Calculated properties

compound; space group; case; experiment; functional; result
Al₄GaSb₄As; Imm2, no. 44; -; -; hybrid DFT (HSE06); "calculated smallest direct gap 1.281 eV; hole mass (harmonic mean over directions) 0.190 m_e"
hexagonal LiO; P63/mmc; +1.6% biaxial strain in the (10-10) plane; unstrained LiO (P63/mmc): optical gap = 3.0 eV (powder, 295 K, UV/Vis diffuse reflectance); DFT-PBEsol; calculated smallest direct gap 2.058 eV
CaZn₃Se₃Te; R3m, no. 160; -; -; hybrid DFT (HSE06); "calculated smallest direct gap 1.637 eV; hole mass (harmonic mean over directions) 0.325 m_e"
HfZr₄Se₁₀; P3̄m1, no. 164; uniaxial strain ∥ [112̄0]: +2%; -; r²SCAN+rVV10; calculated smallest direct gap 1.180 eV